With r2SCAN, we obtain for HgInPSe [R3m] an E_form of -0.3 eV per atom. With HSEsol, we obtain for tetragonal SrPb7Al16Te32 [I422] an E_form of -0.6 eV per atom. With r²SCAN+rVV10, we obtain for half-Heusler LiMgSb [F-43m] an E_form of -0.7 eV per atom. Calculations on tetragonal Sr2AlO3Br [P4/nmm] with r2SCAN yield an E_form of -3.0 eV per atom. With HSEsol, we obtain for rhombohedral Li24FeNb7O32 [R3m] an E_form of -2.5 eV per atom. With PBEsol, we obtain for tetragonal Ag16Mg7TeO32 [I-4] an E_form of -0.8 eV per atom. With HSE06, we obtain for Ca3TeO6 [R-3] an E_form of -2.5 eV per atom. With r2SCAN, we obtain for YTi2N2 [Immm] an E_form of -1.6 eV per atom. Calculations on orthorhombic Ac4InTe3 [Cmmm] with r2SCAN yield an E_form of -1.5 eV per atom. Calculations on trigonal FeCo2 [P-3m1] with r2SCAN yield an E_form of -0.1 eV per atom. Calculations on monoclinic Zr8C2O [C2/m] with r²SCAN+rVV10 yield an E_form of -0.9 eV per atom. With r²SCAN+rVV10, we obtain for tetragonal In4PbBi3 [I4/mcm] an E_form of 0.0 eV per atom. Calculations on cubic ScW7Mo24 [Fm-3m] with r2SCAN yield an E_form of 0.0 eV per atom. With r²SCAN+rVV10, we obtain for tetragonal MgZr4N5 [I4/m] an E_form of -1.9 eV per atom. With r2SCAN, we obtain for tetragonal AgGaTe2 [I-42d] an E_form of -0.3 eV per atom. As measured, AgGaTe2 (I-42d) has a formation enthalpy of -140.2 kJ/mol. Calculations on Cu3Au-type MgPt3 with r2SCAN yield an E_form of -0.6 eV per atom. Experiment gives it a formation enthalpy of -178 kJ/mol (at 298 K, by solution calorimetry).